Simulation summary

formula; symmetry; case; experiment; method; result
BeZn3O4; Pmn21; -; -; r2SCAN meta-GGA; "lattice constant a 6.163 Å; lattice constant b 5.350 Å; lattice constant c 5.011 Å"
BaO12Sr3Zr4; Pm; La on the Zr site (La_{Zr}) (site 1 of 2), 1 in 8; -; r2SCAN meta-GGA; "lattice constant a 5.886 Å; lattice constant b 8.369 Å; lattice constant c 5.922 Å; mean distance from the doped site to its 6 nearest neighbours 2.314 Å; change in volume per atom 3.100 %"
IPoSb; C2/m; Si on the Sb site (Si_{Sb}), 1 in 12; -; r2SCAN+D3(BJ); "lattice constant a 13.94 Å; lattice constant b 4.317 Å; lattice constant c 9.390 Å; mean distance from the doped site to its 5 nearest neighbours 2.897 Å; change in volume per atom -0.936 %"
orpiment (As2S3); P2_1/c; -; a = 4.263, b = 9.606, c = 12.184 Å (monoclinic alpha (orpiment), 300 K, P21/c setting, synchrotron powder XRD, on the paper's own axes); r2SCAN+D3(BJ); "lattice constant a 4.290 Å; lattice constant b 9.624 Å; lattice constant c 12.18 Å; β of the conventional cell 110.1 °"
AuBiNa2; Cmcm; -; a = 9.447 Å (single crystal, single-crystal X-ray diffraction, on the paper's own axes); r2SCAN meta-GGA; "lattice constant a 9.410 Å; lattice constant b 7.669 Å; lattice constant c 5.908 Å"
BaO6Cl2; Fdd2; Se substituting for Cl, 1 in 8; -; HSE06 hybrid DFT; "lattice constant a 11.99 Å; lattice constant b 13.43 Å; lattice constant c 7.862 Å; mean distance from the doped site to its 3 nearest neighbours 1.644 Å; change in volume per atom 1.437 %"
RbO8; P4/mmm; -; -; r2SCAN+D3(BJ); "lattice constant a 5.063 Å; lattice constant c 5.408 Å"
wurtz-stannite CdCu2S4Si; -; Y on the Cd site (Y_{Cd}), 1 in 4; -; r2SCAN meta-GGA; "lattice constant a 7.776 Å; lattice constant b 6.426 Å; lattice constant c 6.183 Å; mean distance from the doped site to its 4 nearest neighbours 2.681 Å; change in volume per atom 1.044 %"
Co3Sc2Si; P6_3/mmc; -; a = 4.945, c = 7.91 Å; r2SCAN meta-GGA; "lattice constant a 4.984 Å; lattice constant c 7.411 Å"
Cu2SiTe4; I-42m; I substituting for Te, 5% I; -; r2SCAN meta-GGA; "lattice constant a 5.945 Å; lattice constant c 11.08 Å; mean distance from the doped site to its 3 nearest neighbours 2.650 Å; change in volume per atom 0.977 %"
As3GeTe4Y8; R-3m; Se on the Te site (Se_{Te}) (site 1 of 2), 1 in 8; -; r2SCAN meta-GGA; "lattice constant a 8.402 Å; lattice constant c 21.07 Å; mean distance from the doped site to its 6 nearest neighbours 3.060 Å; change in volume per atom -1.149 %"
HfN6NbTi4; P4/mmm; -; -; GGA-PBEsol; "lattice constant a 3.044 Å; lattice constant c 12.86 Å"
Cu12Pt3Rh; P4/mmm; Ni on the Cu site (Ni_{Cu}) (site 3 of 5), 4.17% Ni; -; r2SCAN meta-GGA; "lattice constant a 3.669 Å; lattice constant c 14.71 Å; mean distance from the doped site to its 12 nearest neighbours 2.589 Å; change in volume per atom -0.181 %"
CaIr2Nb2; I4/mmm; Mn on the Ir site (Mn_{Ir}), 1 in 10; -; r2SCAN meta-GGA; "lattice constant a 4.435 Å; lattice constant c 10.34 Å; mean distance from the doped site to its 5 nearest neighbours 2.474 Å; change in volume per atom -1.249 %"
Ge3Ti5; P6_3/mcm; Na on the Ti site (Na_{Ti}) (8-fold site), 1 in 20; -; r2SCAN meta-GGA; "lattice constant a 7.559 Å; lattice constant c 5.233 Å; mean distance from the doped site to its 8 nearest neighbours 2.700 Å; change in volume per atom 0.985 %"
Cd5S2Se2Te; Cm; Sb on the Te site (Sb_{Te}), 1 in 4; -; r2SCAN meta-GGA; "lattice constant a 22.56 Å; lattice constant b 4.239 Å; lattice constant c 6.184 Å; mean distance from the doped site to its 4 nearest neighbours 2.765 Å; change in volume per atom -0.246 %"